Computed values

[PBEsol+D3] In2GaAs3 (I-4m2) (remark: without LO-TO splitting): highest phonon wavenumber at q = 0 (without LO–TO splitting) = 246 cm⁻¹
[PBE] AlBN2 (Cm), ε_biax = +0.5% in the (001) plane (remark: without LO-TO splitting): highest phonon wavenumber at q = 0 (without LO–TO splitting) = 1115 cm⁻¹
[r2SCAN] Ge3In2O6 (I4/mmm) (remark: without LO-TO splitting): highest phonon wavenumber at q = 0 (without LO–TO splitting) = 779 cm⁻¹
[MACE-MPA-0 (machine-learned potential)] Ni3S2 (trinickel disulphide) (R32), ε_biax = -1.5% in the (0001) plane (remark: without LO-TO splitting): highest phonon wavenumber at q = 0 (without LO–TO splitting) = 298 cm⁻¹; vs experiment: unstrained Ni3S2 (R32): highest zone-centre phonon 351 cm⁻¹ (Raman)
[PBE+D3] Cd2SeTe (P3m1), ε_biax = -0.8% in the (0001) plane (remark: without LO-TO splitting): highest phonon wavenumber at q = 0 (without LO–TO splitting) = 178 cm⁻¹
[PBE+D3(BJ)] InGa3Se3S (P3m1) (remark: without LO-TO splitting): highest phonon wavenumber at q = 0 (without LO–TO splitting) = 315 cm⁻¹
[PBEsol] NbAs (I41md) (remark: without LO-TO splitting): highest phonon wavenumber at q = 0 (without LO–TO splitting) = 272 cm⁻¹; vs experiment: highest zone-centre phonon 268.2 cm⁻¹ (non-centrosymmetric body-centred tetragonal (NbAs type), single crystal, 300 K, polarized micro-Raman)
[PBEsol] ZnSiN2 (R3m) (remark: without LO-TO splitting): highest phonon wavenumber at q = 0 (without LO–TO splitting) = 999 cm⁻¹
[LDA] FeSe (iron monoselenide) (P4/nmm), at the lattice parameters of FeTe (remark: without LO-TO splitting): highest phonon wavenumber at q = 0 (without LO–TO splitting) = 361 cm⁻¹
[MACE-MPA-0 (machine-learned potential)] LaGa5Al2O12 (R3) (remark: without LO-TO splitting): highest phonon wavenumber at q = 0 (without LO–TO splitting) = 729 cm⁻¹
[CHGNet 0.3.0 (machine-learned potential)] PbI2 (plumbous iodide), 2D sheet (remark: without LO-TO splitting): highest phonon wavenumber at q = 0 (without LO–TO splitting) = 66 cm⁻¹
[PBE+D3(BJ)] ZrPtS2Se2 (Pm), on the lattice of TiPtS2Se2 (remark: without LO-TO splitting): highest phonon wavenumber at q = 0 (without LO–TO splitting) = 355 cm⁻¹
[PET-OMat-S (machine-learned potential)] Hf3Ti2NbN6 (Amm2) (remark: without LO-TO splitting): highest phonon wavenumber at q = 0 (without LO–TO splitting) = 678 cm⁻¹
[PBE] ferruccite (NaBF4) (Cmcm) (remark: without LO-TO splitting): highest phonon wavenumber at q = 0 (without LO–TO splitting) = 1059 cm⁻¹
[SevenNet-0 (machine-learned potential)] RuIrNi2Al4 (R-3m) (remark: without LO-TO splitting): highest phonon wavenumber at q = 0 (without LO–TO splitting) = 289 cm⁻¹
[PBE] YPbPS (P4/mmm), -4.5% biaxial strain in the (001) plane, other dimensions held (remark: without LO-TO splitting): highest phonon wavenumber at q = 0 (without LO–TO splitting) = 273 cm⁻¹